First-principles data

MACE-MPA-0 (machine-learned potential) predicts that 1T''-niobium(IV) telluride has a V/N of 27.6 Å³ per atom. When it is measured, the volume is 26.20 Å³/atom (diffraction).